## Cs2SbOCl5 in I4mm
TM results
calculated band gap E_g: 1.44 eV

## CaTl2Br4 in C2/m
SevenNet-l3i5 (machine-learned potential) results
remark: without LO-TO splitting
top zone-centre optical mode: 178 1/cm

## InS (indium monosulfide) in Pnnm
AK13 results
calculated band gap E_g: 2.22 eV
observed: band gap = 2.07 eV (β, orthorhombic, indirect)

## MgHg2ZnSe4 in R3m
SevenNet-0 (machine-learned potential) results
remark: without LO-TO splitting
top zone-centre optical mode: 255 1/cm

## AuLi in P213
DFT (LDA) results
density of states within about 0.2 eV of the Fermi energy: 0.237 states/eV per atom

## GdAgO in P4/nmm
HISS results
elastic constant C13: 35.37 GPa
elastic constant C33: 94.27 GPa
elastic constant C44: 13.69 GPa
maximum local spin moment: 6.930 Bohr magnetons
Voigt-Reuss-Hill Poisson ratio ν_VRH: 0.307
longitudinal wave velocity of the polycrystalline aggregate: 3.638 km s⁻¹

## ordered Zn0.5Hg0.5S in Pmn21, -1.5% (001) biaxial strain
PET-OMAD-S (machine-learned potential) results
E_strained − E_unstrained: 2.145 meV per atom
average in-plane stress (σ_xx + σ_yy)/2 (tensile > 0): -0.949 GPa

## TaMoNiAl in F-43m
SOGGA11 results
formation energy: -0.21 eV atom⁻¹

## Cs3LaLu2S6 in Cm
DFT (LDA) results
calculated lowest direct band-gap energy E_dir: 2.377 eV

## CaAl2O4 (monocalcium aluminate) in P21/m
DFT (LDA) results
V/N: 10.0 Å³ per atom
observed: CaAl2O4 (P21/c): volume = 12.76 Å³/atom (diffraction)

## BeAg2SnTe4 in I-42m
DFT (r2SCAN) results
wavenumber of the lowest-lying optical phonon at the Brillouin zone centre (negative if imaginary): 37.89 1/cm
isotropic average of the lattice thermal conductivity tensor at 300 K: 2.036 W/m-K
300 K lattice thermal conductivity (LTC) transverse to the c axis: 2.239 W/m-K
direction-averaged lattice contribution to the thermal conductivity at 300 K with every element isotopically pure: 2.050 W/m-K

## Rb2PdF5 in P4/mmm
SevenNet-l3i5 (machine-learned potential) results
G_H: 8.43 GPa
Young's modulus (Voigt–Reuss–Hill average): 22.04 GPa
elastic constant C11: 29.26 GPa
elastic constant C12: 6.16 GPa
elastic constant C13: 11.83 GPa
elastic constant C33: 69.37 GPa

## AgNiIn2Bi2 in F222
rev-vdW-DF2 results
calculated band gap E_g: 0.00 eV

## MgCd2ZnTe4 in R3m
r²SCAN+SOC results
CBM effective mass: 0.12 m_e

## Ba2PI in R3m
DFT (r2SCAN) results
formation energy: -1.74 eV atom⁻¹

## SrTe in P63/mmc, +1.2% uniaxial strain along [11-20]
DFT (r2SCAN) results
E_strained − E_unstrained: 0.717 meV per atom
longitudinal stress in uniaxial tension (+) or compression (−): 0.528 GPa

## Cu2Bi2O2SSe in P4mm, under uniaxial strain of -1.2% in the [001] direction
DSH results
calculated lowest direct band-gap energy E_dir: 1.593 eV
observed: unstrained BiCuOS0.5Se0.5 (alloy, P4/nmm): band gap = 0.89 eV (infrared diffuse reflectance)

## Zr3WSSe7 in Pm, constrained to the Mo3WSSe7 lattice
DFT (LDA) results
density of states within about 0.4 eV of the Fermi energy: 0.601 states/eV per atom

## CaTi2Ga4 in I4/mmm
DFT (r2SCAN) results
remark: doubtful: the average over energy may be far from the value at the Fermi level itself, and can even change the other way
density of states within about 0.2 eV of the Fermi energy: 0.775 states/eV per atom

## Sr6Bi3IBr2 in C2/m
HISS results
bulk elastic modulus: 22 GPa

## As3SbSe2Te4 in R3m
r²SCAN+D3(BJ) results
mass density: 6.227 g/cc
⟨d_NN⟩: 2.813 Å
lattice parameter a: 4.021 Å
unit cell dimension c: 58.00 Å
mean distance between the arsenic site and the 6 closest atoms: 2.845 Å

## BaBiSe3 in Imma
DFT (PBEsol) results
density of states within about 0.2 eV of the Fermi energy: 0.172 states/eV per atom

## LaNbSe4 in C2/c
hybrid DFT (HSE06) results
calculated lowest direct band-gap energy E_dir: 0.516 eV

## Al3P2As in P-4m2
hybrid DFT (HSE06) results
calculated lowest direct band-gap energy E_dir: 2.126 eV